Calculated properties

## Mn3IrN (Pm-3m)
PBEsol results
remark: not the ground state; doubtful
ΔEf: -0.3 eV atom⁻¹

## Cu6Fe2SnS8 (P-4m2), -1.5% biaxial strain in the (001) plane
PET-OMat-S (machine-learned potential) results
remark: not the ground state
elastic strain energy: 2.123 meV per atom
mean in-plane stress σ∥ (positive = tensile): -1.302 GPa

## Pt2SeS (P4/mmm)
LDA results
average DOS within approximately ±0.2 eV of the Fermi level: 0.508 states/eV per atom
mean Fermi speed: 10.56 10⁵ m/s

## Ca2NiAu3Ga4 (P-4m2), biaxial ε∥ = +3.6%, (100) plane
PBEsol+DMFT results
computed Eg: 0.0 eV

## Pb2FeAsO6 (Fm-3m)
PET-OMat-S (machine-learned potential) results
remark: not the ground state
bulk modulus B0: 159 GPa

## Cd2SSe (R-3m)
HSE06 results
ΔEf: -0.6 eV atom⁻¹

## carbon dioxide-III, uniaxial strain ε = +1.2% along [100]
PBEsol+D3 results
remark: doubtful: the differences between the cells may be largely numerical noise or rounding
electron band mass: 1.65 m0

## Mg2Si (magnesium silicide) (Fm-3m), uniaxial strain ε = +2.4% along [111]
optB88-vdW results
remark: without LO-TO splitting
ω_max(Γ): 276 cm⁻¹
experimental value: unstrained Mg2Si (Fm-3m): highest zone-centre phonon 266.9 cm⁻¹ (300 K, infrared-active TO mode)

## beta-TiIr (Pm-3m), 4 GPa
r2SCAN+rVV10 results
computed Eg: 0.0 eV
experimental value: TiIr (phase not stated) at ambient pressure: band gap 0 eV (a metal, no gap)

## Y8ON (C2), biaxial ε∥ = +3%, (010) plane
r²SCAN results
atomic volume: 30 Å³/atom

## HgSe (P3221), +2.4% uniaxial strain along [1-100]
DD-r2SCANH results
computed Eg: 2.2 eV
experimental value: unstrained HgSe (F-43m): band gap 0.0 eV (zero-gap material)

## ScOF (Pmmn)
GW (G₀W₀@HSE06) results
computed Eg: 8.1 eV

## PbGe3Te4 (Pm)
PET-OMat-S (machine-learned potential) results
relative energy E_rel (reference: R3m ordering): -15.16 meV per atom

## SrPd2AsP3 (Imm2), biaxial ε∥ = +1.6%, (010) plane
HSE12s results
elastic strain energy: 6.192 meV per atom
mean in-plane stress σ∥ (positive = tensile): 2.883 GPa

## WAgCoCu (F-43m)
HSE06 results
remark: doubtful: it includes the strain energy of another functional's geometry
ΔEf: 0.7 eV atom⁻¹

## YAgAl (P-6m2)
r²SCAN results
ΔEf: -0.5 eV atom⁻¹